| Formula | Symmetry | System | observed | Functional | Remark | Result |
|---|---|---|---|---|---|---|
| Mg4TiAg5 intermetallic | P4/mmm, No. 123 | - | - | DFT (r2SCAN) | - | electronic DOS in a window of about ±0.2 eV centered on the Fermi energy 0.405 states/eV per atom; spin polarization near E_F 10.21 %; highest spin magnetic moment among all atomic sites 0.845 μ_B |
| C26H12F6N2S4 | P-1, No. 2 | - | - | PBEsol+D3 | doubtful | m_e* 7.58 m_e |
| MnIn12 | Im-3 | - | - | DFT (r2SCAN) | - | electronic DOS in a window of about ±0.4 eV centered on the Fermi energy 0.452 states/eV per atom; spin polarization near E_F -10.29 %; highest spin magnetic moment among all atomic sites 4.055 μ_B |
| platinum nickel silicide PtNi3Si2 | P-6m2, No. 187 | under 1.5 GPa | - | hybrid DFT (HSE06) | - | electronic DOS in a window of about ±0.2 eV centered on the Fermi energy 0.334 states/eV per atom |
| Ni2Co3In3 intermetallic | P-62m, No. 189 | lattice fixed to that of Pd2Co3In3 | - | DFT-PBEsol | - | total magnetic moment per atom 0.55 μB/atom |
| ScWNi intermetallic | Imma, No. 74 | - | - | DFT-PBEsol | - | total magnetic moment per atom 0.04 μB/atom |
| tetragonal Fe2B | - | - | volume = 9.24 Å³/atom (diffraction) | DFT (r2SCAN) | - | mean atomic volume 9.1 Å³/atom |
| bcc Cr | - | - | - | BLYP | - | electronic DOS in a window of about ±0.2 eV centered on the Fermi energy 0.745 states/eV per atom; ⟨v_F⟩ 5.121 10⁵ m/s |